When cubic Ti3Te (Pm-3n) is calculated with MS-PBEl, the ΔE_f is -0.4 eV/atom.

When tetragonal Ti2NiSi2 (P4/mbm) is calculated with DFT-PBEsol, the bulk modulus is 172 GPa.

When C10H6Tl2F4N4 (C2/m) (at 4 GPa) is calculated with r2SCAN+D3(BJ) (remark: doubtful), the hole effective mass (harmonic mean over directions) is 2.061 m_0.

We ran SCAN on monoclinic HfPtTe4 (P2/m) (with the lattice vectors of TiPtTe4) and found that its DOS within ~0.2 eV of E_F is 0.351 states/eV per atom.

We ran r2SCAN+D3(BJ) on monoclinic SbSe2 (C2/m) and found that its length of lattice vector a is 16.30 Å, its unit cell dimension b is 4.057 Å, its unit-cell edge length c is 12.17 Å, its mass density is 5.670 g/cm3, its mean NN distance is 2.523 Å and its angle between the a and c axes of the conventional cell is 125.5 deg.

We ran DFT-HSE06 on tetragonal Pt2SSe (P-4m2) and found that its calculated electronic band gap is 1.4 eV.

When tetragonal Mn3Ir4 (I4/mmm) is calculated with DFT-PBEsol, the atomic volume is 13 Å³/atom.

We ran r2SCAN+rVV10 on trigonal La2Co2ZnCd (P-3m1) (remark: doubtful: a missing or small moment may come from starting with too little spin, or none) and found that its ΔE_f is 0.1 eV/atom.

When tetragonal CsAgF4 (P4/mmm) is calculated with SevenNet-0 (machine-learned potential), the ΔE_f is -1.7 eV/atom.

We ran PET-OMat-S+D3(BJ) (machine-learned potential) on trigonal BaMn2O8 (P-3m1) and found that its min. optical phonon freq. at Γ (imag. as negative) is 14.56 cm^-1.

We ran GAM on monoclinic ZrNi5 (C2/m) and found that its ΔE_f is -0.2 eV/atom. In experiments on ZrNi5 (F-43m), the formation enthalpy is -210 kJ/mol.

We ran SevenNet-0+D3(BJ) (machine-learned potential) on monoclinic Ba5BiPO2 (Cm) and found that its atomic volume is 33 Å³/atom.